Formula, Symmetry, Case, Functional, Result, lab value
ordered GeS0.5Se0.5, -, "atomically thin sheet, in-plane strain: +4%, biaxial", WC, minimum optical phonon frequency ω_min at the Γ point (imaginary modes negative) 71.47 1/cm, -
rhombohedral SbI3, R-3, +1% biaxial strain in the (0001) plane, PBE+D3(BJ), minimum optical phonon frequency ω_min at the Γ point (imaginary modes negative) 35.92 1/cm; average electronic part of the relative permittivity 7.451; polarization-averaged long-wavelength refractive index 2.730, "unstrained SbI3 (R-3): electronic permittivity = 4.4 (along c), refractive index = 2.78 (at 589 nm, 298 K)"
NiCdPb8, "C222, orthorhombic", -, PET-OMat-S (machine-learned potential), minimum optical phonon frequency ω_min at the Γ point (imaginary modes negative) 19.88 1/cm, -
BaCaSn2O6, P4mm, -, MACE-MPA-0 (machine-learned potential), minimum optical phonon frequency ω_min at the Γ point (imaginary modes negative) -56.61 1/cm, -
cubic perovskite BaMoO3, -, biaxially strained by +2% in the (110) plane, MACE-MPA-0 (machine-learned potential), minimum optical phonon frequency ω_min at the Γ point (imaginary modes negative) 86.80 1/cm, -
RuMnCoSi, "F-43m, cubic", -, MACE-MPA-0 (machine-learned potential), minimum optical phonon frequency ω_min at the Γ point (imaginary modes negative) 214.6 1/cm, -
RuNiSi, F-43m, -, PET-OMat-S (machine-learned potential), minimum optical phonon frequency ω_min at the Γ point (imaginary modes negative) 215.2 1/cm, -
ilmenite-type LiNbO3, "R-3, rhombohedral", biaxially strained by -1.2% in the (0001) plane, PET-OMat-S (machine-learned potential), minimum optical phonon frequency ω_min at the Γ point (imaginary modes negative) 162.1 1/cm, -